Simulation summary

Compound & Symmetry & observed & Functional & Cell volume per atom [Å3/atom] \\
\hline
hexagonal Ba-Ag compound BaAg5 & P6/mmm, hexagonal & volume 21.94 Å³/atom (diffraction) & DFT-r2SCAN & 22.7 \\
tetragonal CuTl2SbS4 & I-4, tetragonal & - & r2SCAN+rVV10 & 25.4 \\
monoclinic Na3InP2O8 & C2/m, monoclinic & Na3InP2O8 (P21/m): volume 11.85 Å³/atom (diffraction) & DFT-r2SCAN & 11.8 \\
cubic CuV4Te8 (copper vanadium telluride) & F-43m, cubic & - & r2SCAN+rVV10 & 25.0 \\
Ce(IO3)4 & P42/n & volume 15.34 Å³/atom (diffraction) & r2SCAN+rVV10 & 15.0 \\
monoclinic Sr3Fe2TcO9 (strontium iron technetium oxide) & C2/m, monoclinic & - & r2SCAN+U & 12.1 \\
monoclinic K2Cu3PdF12 (potassium copper palladium fluoride) & C2, monoclinic & - & r2SCAN+U & 15.4 \\
monoclinic CuBiIO6 & C2/c, monoclinic & - & DFT-r2SCAN & 13.0 \\
orthorhombic Nb-Pd-In compound Nb4PdIn & Cmmm, orthorhombic & - & DFT-r2SCAN & 17.9 \\
tetragonal Sc2TiCo5B2 (scandium titanium cobalt boride) & P4/mbm, tetragonal & - & DFT-r2SCAN & 11.4 \\
cubic HoBa2SbO6 & Fm-3m, cubic & - & DFT-r2SCAN & 14.9 \\
monoclinic Co-Al compound Co7Al3 & C2/m, monoclinic & - & DFT-r2SCAN & 11.4 \\
monoclinic KMg2AlF8 (potassium magnesium aluminum fluoride) & C2/m, monoclinic & - & DFT-r2SCAN & 13.2 \\
hexagonal La-Mg compound LaMg5 & P6/mmm, hexagonal & - & DFT-r2SCAN & 26.3 \\
monoclinic CrRbP2Se3S4 & C2, monoclinic & - & r2SCAN+rVV10 & 25.7 \\
orthorhombic Nb-V-W compound NbV4W3 & Pmmm, orthorhombic & - & DFT-r2SCAN & 14.7 \\
orthorhombic Ca2CuPdN2 (calcium copper palladium nitride) & Pmmm, orthorhombic & - & DFT-r2SCAN & 15.9 \\
monoclinic Ca2AsCl & C2/c, monoclinic & - & r2SCAN+rVV10 & 25.9 \\
monoclinic SmDy2ErN4 (samarium dysprosium erbium nitride) & P2/m, monoclinic & - & DFT-r2SCAN & 14.8 \\
tetragonal RbNaCu2F6 (rubidium sodium copper fluoride) & P4/mmm, tetragonal & - & DFT-r2SCAN & 12.8 \\
monoclinic Cu3Mo2O10 (copper molybdenum oxide) & P2_1/c, monoclinic & - & DFT-r2SCAN & 13.8 \\
tetragonal Ti-Nb-V compound TiNb14V & P4/mmm, tetragonal & - & DFT-r2SCAN & 17.8 \\
orthorhombic CoMn2S4 (cobalt manganese sulfide) & Imma, orthorhombic & - & DFT-r2SCAN & 17.4 \\
K3Ce2NpSe6 & C2/m & - & r2SCAN+rVV10 & 30.8 \\